## TbTaO4 in C2/c
r²SCAN results
mass density: 9.04 g/cc
energy relative to competing phases: -66 meV per atom

## AlB2-type USi2 (10-11) surface
r²SCAN results
specific surface energy: 1.07 J m⁻²

## half-Heusler MnPtSn
r²SCAN, for the best-conducting or the mean polarisation results
energy ħω_pl of the lowest plasma resonance (highest-conductivity or mean polarisation): 1.98 eV

## Ag2ZnSiTe4 in I-4
an optimally tuned hybrid (PBE-based, with a spin-orbit correction) results
calculated E_g^dir − E_g (optimally tuned hybrid): 0.00 eV

## Ga1 Ti3 Zn2 in Cmmm, wavelength: 555, thickness: 200
PBEsol, from the optical spectrum results
ħω_p (Drude): 4.13 eV

## I3 La4 Sb2 in P-3m1
r²SCAN+rVV10 results
modulus of rigidity (G): 13 GPa
E: 35 GPa

## Sc3 Se2 Te2 (001) surface in C2/m
r²SCAN+rVV10 results
specific surface energy: 0.49 J m⁻²

## Ag1 Li3 in Fm-3m
r²SCAN+rVV10 results
cell volume per atom: 16.5 Å3/atom

## Al2(CN2)3 in R-3c, temperature: 300, mass of: Al, mass: 114.8
Boltzmann equation in r²SCAN, with Al's mass set to 114.8 results
average lattice thermal conductivity at 300 K (BTE, r2SCAN) with the atomic mass of one element changed: 10.97 W/m·K
direction-averaged κ_L at 300 K without isotope scattering (r2SCAN phonon BTE, modified atomic mass for one element): 10.98 W/m·K
mean relative phonon linewidth at 300 K (BTE, r2SCAN, one element's mass changed): 1.73 %
wave-like tunneling fraction of the lattice thermal conductivity at 300 K from the Boltzmann transport equation in r2SCAN with the mass of one element altered: 4.77 %
four-phonon contribution to the total scattering rate of heat-carrying phonons at 300 K with one element's mass modified (BTE, r2SCAN): 11.6 %
Λ_50 at 300 K (phonon BTE, r2SCAN, mass of one element changed): 50.8 nm

## CdZn3S4 in I-42m
r²SCAN results
net spin moment: 0.00 μB per atom

## CoRu3 in Pm-3m
r²SCAN results
E_form: 0.23 eV atom⁻¹

## Sb1 Sc5 Se4 in Immm
r²SCAN results
resistivity ρ at 300 K: 56.2 μΩ cm

## spinel CoRh2O4
r²SCAN results
mass density: 7.11 g/cc
energy relative to competing phases: 14 meV per atom
atomization energy per atom: 4.86 eV atom⁻¹

## Cs1 Hg1 Se3 Y1 in Cmcm, temperature: 300, mass of: Cs, mass: 39.0
Boltzmann equation in r²SCAN, with Cs's mass set to 39 results
average lattice thermal conductivity at 300 K (BTE, r2SCAN) with the atomic mass of one element changed: 0.93 W/m·K
lattice thermal conductivity along the most conductive direction at 300 K (BTE, r2SCAN, atomic mass of one element changed): 1.40 W/m·K
lattice thermal conductivity along the least conductive direction at 300 K (BTE, r2SCAN, one element's atomic mass modified): 0.42 W/m·K
r2SCAN-BTE phonon thermal conductivity anisotropy factor (highest/lowest direction) at 300 K after changing the atomic mass of one element: 3.30
direction-averaged κ_L at 300 K without isotope scattering (r2SCAN phonon BTE, modified atomic mass for one element): 0.93 W/m·K
mean relative phonon linewidth at 300 K (BTE, r2SCAN, one element's mass changed): 4.31 %

## Ag1 O2 Sc1 in P63/mmc
HSE06 results
calculated energy gap: 3.55 eV
lab value: Ag1 O2 Sc1 (R-3m): optical gap 3.8 eV (powder, diffuse reflectance)

## K2NiF4-type Sr2TiO4
MPB, on r²SCAN with the gap of HSE06 results
short-wavelength limit of anomalous group-velocity dispersion in a waveguide: 674 nm

## Ti2PbC MAX phase
r²SCAN results
modulus of rigidity (G): 81 GPa
E: 201 GPa

## Bi1 Ga2 S4 in P4/nnc
Boltzmann equation in r²SCAN results
ratio of coherence conductivity κ_c to total lattice thermal conductivity κ_L at 300 K (BTE with the r2SCAN functional): 4.30 %
κ_L,max/κ_L,min at 300 K (r2SCAN, BTE): 2.29
lowest principal lattice thermal conductivity at 300 K from the phonon Boltzmann equation with r2SCAN force constants: 3.20 W/m·K
mean relative phonon linewidth at 300 K (BTE, r2SCAN): 1.80 %
Tr(κ_L)/3 at 300 K from DFT (r2SCAN) and the Boltzmann transport equation: 4.58 W/m·K

## La1 Pa1 Te4 in R-3m
r²SCANh results
calculated smallest direct band-gap energy E_g,dir: 1.60 eV
calculated energy gap including spin-orbit interaction: 1.39 eV
mass density: 6.97 g/cc
energy relative to competing phases: 113 meV per atom

## Y3Sb5O12 in I-43m, (111) surface
r²SCAN results
specific surface energy: 0.89 J m⁻²

## Cr2 Mg1 Te4 in Fd-3m
r²SCAN results
net spin moment: 0.86 μB per atom

## HgPb7 in Fm-3m
r²SCAN results
E_form: 0.01 eV atom⁻¹

## LiMn3O6 in C2/m
r²SCAN with the gap of HSE06, with independent particles results
film extinction coefficient at 248 nm: 0.86
n (film, λ = 248 nm): 3.07

## Ag6 Cd1 Ga1 in P4/mmm
r²SCAN results
net spin moment: 0.00 μB per atom